Simulation summary

## cadmium germanium phosphide (CdGeP2) (Pna2_1), bands: hse06, direction: fastest, kelvin: 600, field: 100, length: 50
ensemble Monte Carlo (on r2SCAN's valleys corrected by HSE06) results
remark: with couplings borrowed from higher states, still rising where the simulation ends
maximum electron drift velocity (T = 600 K): 0.42 10⁷ cm/s

## Al2CaGe2 (P-3m1)
r2SCAN meta-GGA results
shear modulus G: 48 GPa
Young's modulus: 116 GPa

## Ra2HgSn (Pmma)
Boltzmann equation in r2SCAN results
remark: without scattering by electrons; metallic, and in good metals electrons carry most of the heat; the lattice part leaves out scattering by electrons, so may be too high
r2SCAN Boltzmann-transport lattice thermal conductivity anisotropy (highest/lowest direction) at 300 K: 2.62
lowest principal lattice thermal conductivity at 300 K from the phonon Boltzmann equation with r2SCAN force constants: 0.22 W m-1 K-1
directionally averaged lattice thermal conductivity κL at 300 K from the r2SCAN phonon BTE: 0.43 W m-1 K-1

## Sn2TiCd9Na6O18 (C2)
r2SCAN meta-GGA results
V/N: 12 Å3/atom

## NbTiO3 (R-3)
r2SCAN meta-GGA results
V/N: 11 Å3/atom

## Ni3Hf3Sb4 (I-43d)
HSEsol results
net spin moment: 0.0 μ_B/atom

## Y2BC (C2/m), spin-orbit: if heavy
r2SCAN with the coupling to phonons results
γ (r2SCAN, with SOC correction if any): 4.58 mJ/(mol K²)

## La4BiSe3 (Pm-3m)
r2SCAN+rVV10 results
photon-energy span of the optically clear window above the lowest-lying plasmon mode: 0.00 eV
width of the photon-energy interval showing hyperbolic behaviour: 0.00 eV
C*ab: 6
lightness L*: 55
a* (CIE 1976 L*a*b*): -4
yellowness (b*): 4

## boron carbide (B4C) (Cm)
r2SCAN meta-GGA results
crystallographic density Dx: 2.54 g/cm3
formation energy with respect to competing phases: -42 meV per atom
energy of cohesion: 6.60 eV/atom
observed: B4C (R-3m): cohesive energy = 3020 kJ/mol; B4C (rhombohedral, R-3m): density = 2.5 g/cm³

## CsAcS2 (R-3m)
HSE06 hybrid DFT results
calculated minimum direct band gap: 3.68 eV
calculated Eg^SOC: 3.50 eV

## RbNaNb2Se4 (P-3m1)
r2SCAN+rVV10, without spin-orbit coupling, averaged at 300 K, over all directions results
avg. mh*: 0.63 m₀

## ZnAlGeN3 (C2221), temperature: 300
Boltzmann equation in the hybrid HSE06 results
average lattice thermal conductivity at 300 K from the Boltzmann transport equation (HSE06): 62.16 W m-1 K-1
lowest principal lattice thermal conductivity κ_lat at T = 300 K with the HSE06 hybrid functional: 56.8 W m-1 K-1
κL anisotropy (max/min) at 300 K from the HSE06 phonon BTE: 1.17
average fractional linewidth Γ/ω at T = 300 K from the HSE06 phonon BTE: 0.40 %
off-diagonal share of the lattice thermal conductivity at 300 K in an HSE06 BTE calculation: 0.55 %

## NaCdSb (Pnma)
r2SCAN meta-GGA results
shear modulus G: 16 GPa
Young's modulus: 43 GPa

## Nb3Ti3Fe2Ba7NaO24 (R3m)
r2SCAN+U results
net spin moment: 0.0 μ_B/atom

## AuCuAg2O4 (P-1), temperature: 300
Boltzmann equation in PET-MAD, on a structure that the potential relaxed and DFT didn't results
off-diagonal fraction κOD/κL at 300 K (phonon Boltzmann transport, MLFF): 1.86 %
four-phonon scattering fraction for heat-carrying phonons at 300 K (BTE, MLIP): 15.2 %
κ-weighted median phonon MFP (MLIP, BTE, 300 K): 16.2 nm
κph(300 K) along a from Boltzmann transport with a machine-learned force field: 7.68 W m-1 K-1
lattice thermal conductivity along the b axis at 300 K from the Boltzmann transport equation with a machine-learning potential: 6.09 W m-1 K-1
lattice thermal conductivity along the c axis at 300 K (BTE, MLIP): 7.94 W m-1 K-1

## GeS2 (I-42d)
Boltzmann equation in r2SCAN results
relative coherence contribution to the lattice thermal conductivity at 300 K (BTE, r2SCAN): 1.01 %
r2SCAN Boltzmann-transport lattice thermal conductivity anisotropy (highest/lowest direction) at 300 K: 1.37
smallest principal value of the lattice thermal conductivity tensor at 300 K calculated with the r²SCAN functional: 6.50 W m-1 K-1
average phonon linewidth-to-frequency ratio at 300 K from the Boltzmann transport equation with r2SCAN: 0.63 %
directionally averaged lattice thermal conductivity κL at 300 K from the r2SCAN phonon BTE: 7.36 W m-1 K-1

## GaMn3Ba2GeAs3 (P1), j: 1.1, double counting: fixed, bands: r2scan, kelvin: 600
r2SCAN+DMFT at 600 K with J = 1.1 eV and a fixed double counting results
remark: sensitive to the assumed scattering
DMFT power factor in the paramagnetic state at 600 K: 0.0 μW/(cm K²)

## KMgPO4 (P21)
r2SCAN meta-GGA results
remark: without LO-TO splitting
highest-frequency Γ mode without LO–TO splitting: 1127 cm^-1

## half-Heusler AlLiSi
r2SCAN meta-GGA results
V/N: 17 Å3/atom
observed: volume = 17.38 Å³/atom (diffraction)

## SrNiAl3 (I4mm)
r2SCAN meta-GGA results
formation energy: -0.3 eV/atom

## LiLa2VO6 (P-1)
r2SCAN meta-GGA results
net spin moment: 0.0 μ_B/atom

## ScSiTe3 (R-3), temperature: 900, bands: hse06
Boltzmann transport with scattering in proportion to the density of states (r2SCAN's bands fitted to HSE06's, with spin-orbit coupling) results
thermopower of the undoped material at 900 K with DOS-proportional scattering: 371 uV/K

## ZnZrAs2 (P3m1)
HSE06 hybrid DFT results
V/N: 22 Å3/atom

## TlSe-type thallium indium ditelluride
r2SCAN+rVV10 results
V/N: 33 Å3/atom
observed: volume = 32.28 Å³/atom (diffraction)